DFT results

formula	symmetry	system	experiment	method	remark	calculated band gap [eV]
HfTiO4	P4/mmm	on the lattice of HfZrO4	HfTiO4 (orthorhombic, Pbcn): optical gap = 3.42 eV (film, as deposited, indirect allowed transition, XPS Hf:Ti 0.48:0.52, optical absorption)	GGA-PBE	-	1.19
CuAl	Pm-3m, no. 221	on the lattice of NiAl	unstrained CuAl (body-centered orthorhombic): band gap = 0 eV (metallic, no gap)	GGA-PBE	-	0.00
Sn3GeSi2N8	Pm	-	-	HSE06@PBE	-	2.28
ordered InP0.6As0.4	I-4m2, no. 119	-	InP0.6As0.4 (alloy, F-43m): band gap = 0.93 eV (film, 4 K, photoluminescence)	GGA-PBEsol	-	0.15
W2MoSi6	C222, no. 21	-	-	HSE06 hybrid DFT	-	0.36
ordered Ge0.125Si0.875	P-43m, no. 215	-2.25% biaxial strain in the (001) plane	-	HSE06@PBE	-	0.74
LiCdPO4	I-4, no. 82	-0.8% biaxial strain in the (110) plane	-	HSE06@PBE	-	4.83
ordered In0.5Ga0.5As	P3m1, no. 156	+0.8% biaxial strain in the (0001) plane	unstrained In0.5Ga0.5As (alloy, F-43m): band gap = 0.75 eV	r2SCAN+SOC	doubtful: the gap is so narrow that the bands may be crossed or inverted	0.04